{"formula": "(001) anatase-type zirconia surface", "sg": "I4_1/amd", "case": "film thickness 13.5 Å", "xc": "HSE06@PBE", "electron affinity χ [eV]": 2.09, "lab value": "ZrO2 (phase not stated): electron affinity = 2.07 eV"}
{"formula": "(0001) α-quartz silica surface", "case": "film thickness 7.3 Å", "xc": "vdW-DF", "electron affinity χ [eV]": 5.13, "lab value": "SiO2 (amorphous): electron affinity = 0.9 eV (298 K)"}
{"formula": "(11-20) silver indium sulfide surface", "sg": "P3m1", "case": "film thickness 4.1 Å", "xc": "GGA-PBEsol", "electron affinity χ [eV]": 3.92}
{"formula": "(0001) tin dioxide surface", "sg": "P3_121", "case": "film thickness 10.4 Å", "xc": "GGA-PBEsol", "electron affinity χ [eV]": 5.60, "lab value": "SnO2 (P42/mnm): electron affinity = 4.8 eV"}
{"formula": "(11-20) ordered CdSe0.5Te0.5 surface", "sg": "R3m", "case": "film thickness 6.7 Å", "xc": "LDA", "electron affinity χ [eV]": 4.09}
{"formula": "orthorhombic tin selenide", "sg": "Pnma", "case": "2D sheet, 3 monolayers", "xc": "rev-vdW-DF2", "electron affinity χ [eV]": 3.84, "lab value": "SnSe (orthorhombic (GeS-type, Pnma)): electron affinity = 4.03 eV ((100) face, photoemission plus optical absorption)"}
{"formula": "(110) B2 potassium iodide surface", "case": "film thickness 12.3 Å", "xc": "r²SCAN", "electron affinity χ [eV]": 1.53, "lab value": "KI (Fm-3m): electron affinity = 1.1 eV"}
{"formula": "GaAl4Sb5", "sg": "Imm2", "case": "(100) surface, 4.4 Å film", "xc": "vdW-DF2", "electron affinity χ [eV]": 3.54}
{"formula": "(0001) hexagonal germanium dioxide surface", "case": "film thickness 5.7 Å", "xc": "PBE+D3(BJ)", "electron affinity χ [eV]": 6.16}
{"formula": "(110) zinc blende cadmium oxide surface", "case": "film thickness 7.2 Å", "xc": "PBE+D3", "electron affinity χ [eV]": 5.08}
{"formula": "ordered GeS0.5Se0.5", "sg": "P2_1/m", "case": "2D sheet, 2 monolayers", "xc": "LDA", "electron affinity χ [eV]": 3.82}
{"formula": "(110) half-Heusler lithium zinc phosphide surface", "case": "film thickness 6.1 Å", "xc": "r²SCAN+D3(BJ)", "electron affinity χ [eV]": 3.35}